DFT results

Ir3 Mn1 in Cmcm, #63, under biaxial strain of +1% in the (001) plane by PBEsol → a-axis length 5.434 angstrom, unit cell dimension b 9.418 angstrom, length of lattice vector c 4.241 angstrom, density ρ 19.33 g/cc, average distance from each atom to its closest neighbor 2.622 angstrom, shortest Ir nearest-neighbour distance 2.622 angstrom
V6SnGe in Pm-3 by PBE → a-axis length 4.867 angstrom, density ρ 7.158 g/cc, average distance from each atom to its closest neighbor 2.412 angstrom, shortest V nearest-neighbour distance 2.308 angstrom, distance from vanadium to the furthest atom in its first coordination sphere 2.982 angstrom
Ba2 O9 Sr1 Ti3 in P4mm, #99, under biaxial strain of -0.8% in the (001) plane by PBE → a-axis length 3.941 angstrom, length of lattice vector c 12.52 angstrom, density ρ 5.552 g/cc, average distance from each atom to its closest neighbor 2.074 angstrom, shortest Sr nearest-neighbour distance 2.679 angstrom, distance from strontium to the furthest atom in its first coordination sphere 2.941 angstrom
ordered RuGe0.25Si0.75 in R3, #146 by r2SCAN → a-axis length 6.685 angstrom, length of lattice vector c 8.293 angstrom, density ρ 8.710 g/cc, average distance from each atom to its closest neighbor 2.397 angstrom, shortest Si nearest-neighbour distance 2.388 angstrom, distance from silicon to the furthest atom in its first coordination sphere 2.985 angstrom
Ta1 Ti2 in P3m1, #156 by PBEsol → a-axis length 4.556 angstrom, length of lattice vector c 11.27 angstrom, density ρ 9.074 g/cc, average distance from each atom to its closest neighbor 2.725 angstrom
K2 O4 Zn1 Zr1 in F-43m, #216, at p = 1.5 GPa by PBE → a-axis length 8.883 angstrom, density ρ 2.831 g/cc, average distance from each atom to its closest neighbor 2.356 angstrom, shortest O nearest-neighbour distance 1.909 angstrom, distance from oxygen to the furthest atom in its first coordination sphere 1.938 angstrom, dilatation ΔV/V -2.311 %
Fe1 Nd1 Ni4 in P-6m2, #187 by PBEsol → a-axis length 4.886 angstrom, length of lattice vector c 3.896 angstrom, density ρ 8.966 g/cc, average distance from each atom to its closest neighbor 2.474 angstrom, shortest Ni nearest-neighbour distance 2.404 angstrom, distance from nickel to the furthest atom in its first coordination sphere 2.445 angstrom
In2 Te4 Zn1 in I-4, #82, under biaxial strain of +1.6% in the (001) plane by PBE → a-axis length 6.349 angstrom, length of lattice vector c 12.43 angstrom, density ρ 5.339 g/cc, average distance from each atom to its closest neighbor 2.752 angstrom, shortest Te nearest-neighbour distance 2.710 angstrom, distance from tellurium to the furthest atom in its first coordination sphere 2.860 angstrom; vs experiment: unstrained In2 Te4 Zn1 (defect chalcopyrite, I-4): a = 6.122, c = 12.24 Å (298 K), density = 5.83 g/cm³
B27 TiSi by PBEsol → a-axis length 6.455 angstrom, unit cell dimension b 3.622 angstrom, length of lattice vector c 4.963 angstrom, density ρ 4.348 g/cc, average distance from each atom to its closest neighbor 2.468 angstrom, shortest Ti nearest-neighbor distance 2.544 angstrom; vs experiment: a = 6.55, b = 3.64, c = 4.99 Å (published cell of synthetic TiSi, on the paper's own axes), density = 4.21 g/cm³ (X-ray)
sellaite (MgF2) by PBE → a-axis length 4.684 angstrom, length of lattice vector c 3.084 angstrom, density ρ 3.058 g/cc, average distance from each atom to its closest neighbor 2.010 angstrom, shortest F nearest-neighbour distance 2.010 angstrom, distance from fluorine to the furthest atom in its first coordination sphere 2.019 angstrom; vs experiment: a = 4.623, c = 3.052 Å (tetragonal, 298 K), density = 3.148 g/cm³ (theoretical density)
ordered MnP0.5As0.5 in Pmn2_1, #31, under biaxial strain of +3% in the (001) plane by PBEsol → a-axis length 3.328 angstrom, unit cell dimension b 5.458 angstrom, length of lattice vector c 5.743 angstrom, density ρ 6.869 g/cc, average distance from each atom to its closest neighbor 2.302 angstrom, shortest As nearest-neighbour distance 2.360 angstrom
ordered Sn0.5Ge0.5Sc2Te4 in C222, #21, under biaxial strain of +1% in the (001) plane by PBE → a-axis length 8.529 angstrom, unit cell dimension b 11.99 angstrom, length of lattice vector c 8.390 angstrom, density ρ 5.389 g/cc, average distance from each atom to its closest neighbor 2.919 angstrom, shortest Ge nearest-neighbour distance 2.912 angstrom
N3 Ti1 Zr2 in C2/m, #12, -0.8% axial strain in the [010] direction by PBE → a-axis length 16.54 angstrom, unit cell dimension b 3.153 angstrom, length of lattice vector c 5.508 angstrom, density ρ 6.676 g/cc, average distance from each atom to its closest neighbor 2.214 angstrom, shortest N nearest-neighbour distance 2.164 angstrom
Si4 Ta3 Zr1 in Pmm2, #25 by LDA → a-axis length 3.384 angstrom, unit cell dimension b 7.839 angstrom, length of lattice vector c 4.796 angstrom, density ρ 9.741 g/cc, average distance from each atom to its closest neighbor 2.629 angstrom
Fe2ZrSi2 in I4/mmm, +1.2% biaxial strain in the (001) plane by PBEsol → a-axis length 3.853 angstrom, length of lattice vector c 9.200 angstrom, density ρ 6.300 g/cc, average distance from each atom to its closest neighbor 2.375 angstrom, shortest Fe nearest-neighbour distance 2.226 angstrom, distance from iron to the furthest atom in its first coordination sphere 2.226 angstrom
RuB2-type OsB2 by r2SCAN → a-axis length 2.882 angstrom, unit cell dimension b 4.694 angstrom, length of lattice vector c 4.079 angstrom, density ρ 12.75 g/cc, average distance from each atom to its closest neighbor 1.940 angstrom; vs experiment: a = 4.684, b = 2.871, c = 4.075 Å (on the paper's own axes), density = 12.83 g/cm³ (orthorhombic, theoretical density)
ordered In0.5Ga0.5N in P3m1, #156 by PBE → a-axis length 3.398 angstrom, length of lattice vector c 5.562 angstrom, density ρ 6.345 g/cc, average distance from each atom to its closest neighbor 2.017 angstrom, shortest N nearest-neighbour distance 1.946 angstrom, distance from nitrogen to the furthest atom in its first coordination sphere 2.198 angstrom
murashkoite (FeP), under biaxial strain of +1.5% in the (001) plane by PBEsol → a-axis length 5.175 angstrom, unit cell dimension b 3.050 angstrom, length of lattice vector c 5.652 angstrom, density ρ 6.463 g/cc, average distance from each atom to its closest neighbor 2.213 angstrom, shortest P nearest-neighbour distance 2.213 angstrom; vs experiment: FeP (orthorhombic MnP-type, Pnma): a = 5.197, b = 3.099, c = 5.794 Å (300 K, Pnma setting, diffraction, on the paper's own axes); unstrained FeP (Pnma): density = 6.187 g/cm³ (X-ray)
Br4 Ca1 Cd1 in P2/m, #10, +1.5% axial strain in the [001] direction by PBE+D3(BJ) → a-axis length 6.269 angstrom, unit cell dimension b 4.082 angstrom, length of lattice vector c 7.177 angstrom, density ρ 4.269 g/cc, average distance from each atom to its closest neighbor 2.827 angstrom, shortest Ca nearest-neighbour distance 2.879 angstrom
C1 Ge2 Se6 in C222, #21 by PBE → a-axis length 6.502 angstrom, unit cell dimension b 12.34 angstrom, length of lattice vector c 6.957 angstrom, density ρ 3.754 g/cc, average distance from each atom to its closest neighbor 2.197 angstrom, shortest C nearest-neighbour distance 2.019 angstrom
O6 Pb2 Si1 Ti1 in P4/mmm, #123 by PBE → a-axis length 5.395 angstrom, length of lattice vector c 3.945 angstrom, density ρ 8.480 g/cc, average distance from each atom to its closest neighbor 2.037 angstrom, shortest Pb nearest-neighbour distance 2.697 angstrom, distance from lead to the furthest atom in its first coordination sphere 2.746 angstrom
CdI2-type HfSe2, at p = 1 GPa by r²SCAN+D3(BJ) → a-axis length 3.733 angstrom, length of lattice vector c 6.084 angstrom, density ρ 7.611 g/cc, average distance from each atom to its closest neighbor 2.660 angstrom, shortest Se nearest-neighbour distance 2.660 angstrom, distance from selenium to the furthest atom in its first coordination sphere 2.660 angstrom; vs experiment: HfSe2 (P-3m1) at ambient pressure: a = 3.75, c = 6.16 Å (X-ray diffraction), density = 7.46 g/cm³
beta-Li2SO4 in P21/c by PBE → a-axis length 8.534 angstrom, unit cell dimension b 5.009 angstrom, length of lattice vector c 8.348 angstrom, density ρ 2.148 g/cc, average distance from each atom to its closest neighbor 1.619 angstrom, conventional unit cell angle β 107.7 °; vs experiment: a = 8.474 Å (diffraction, on the paper's own axes), density = 2.22 g/cm³ (given as specific gravity)
YScAl2O6 in P-3m1 by r2SCAN → a-axis length 3.334 angstrom, length of lattice vector c 11.48 angstrom, density ρ 4.264 g/cc, average distance from each atom to its closest neighbor 1.921 angstrom, shortest Y nearest-neighbour distance 2.224 angstrom, distance from yttrium to the furthest atom in its first coordination sphere 2.224 angstrom
GeSi3 in R3m, -2.4% uniaxial strain along [0001] by PBEsol → a-axis length 3.898 angstrom, length of lattice vector c 74.16 angstrom, density ρ 3.203 g/cc, average distance from each atom to its closest neighbor 2.339 angstrom, shortest Si nearest-neighbour distance 2.313 angstrom, distance from silicon to the furthest atom in its first coordination sphere 2.379 angstrom
Ta2CrN3 in P-62m, at 12 GPa by PBEsol → a-axis length 4.996 angstrom, length of lattice vector c 2.847 angstrom, density ρ 12.30 g/cc, average distance from each atom to its closest neighbor 1.957 angstrom, shortest Cr nearest-neighbour distance 1.875 angstrom, distance from chromium to the furthest atom in its first coordination sphere 1.875 angstrom
C5 Mo1 Ta4 in R-3m, #166, under biaxial strain of +1.5% in the (10-10) plane by PBEsol → a-axis length 3.114 angstrom, length of lattice vector c 38.76 angstrom, density ρ 13.30 g/cc, average distance from each atom to its closest neighbor 2.209 angstrom, shortest Ta nearest-neighbour distance 2.208 angstrom, distance from tantalum to the furthest atom in its first coordination sphere 2.242 angstrom
Ag3 Ta1 in Pm-3m, #221, -1.5% axial strain in the [111] direction by PBE → a-axis length 4.158 angstrom, density ρ 11.66 g/cc, average distance from each atom to its closest neighbor 2.920 angstrom, shortest Ag nearest-neighbour distance 2.920 angstrom, distance from silver to the furthest atom in its first coordination sphere 2.960 angstrom, mean transverse strain ε_trans 0.552 %
C1 Ge4 Si3 Sn2 in P3m1, #156, at p = 2 GPa by PBE → a-axis length 3.909 angstrom, length of lattice vector c 16.47 angstrom, density ρ 4.755 g/cc, average distance from each atom to its closest neighbor 2.341 angstrom, shortest Sn nearest-neighbour distance 2.551 angstrom, distance from tin to the furthest atom in its first coordination sphere 2.639 angstrom
Hf1 O6 Zr2 in Immm, #71 by LDA → a-axis length 3.548 angstrom, unit cell dimension b 5.018 angstrom, length of lattice vector c 10.64 angstrom, density ρ 8.009 g/cc, average distance from each atom to its closest neighbor 2.165 angstrom
Al5 Cu1 W2 in P4/mmm, #123, under biaxial strain of +1.6% in the (110) plane by PBE → a-axis length 3.803 angstrom, length of lattice vector c 8.382 angstrom, density ρ 7.755 g/cc, average distance from each atom to its closest neighbor 2.661 angstrom, shortest W nearest-neighbour distance 2.661 angstrom, distance from tungsten to the furthest atom in its first coordination sphere 2.900 angstrom
Mo1 N3 W2 in P-62c, #190 by PBEsol → a-axis length 4.931 angstrom, length of lattice vector c 5.721 angstrom, density ρ 13.94 g/cc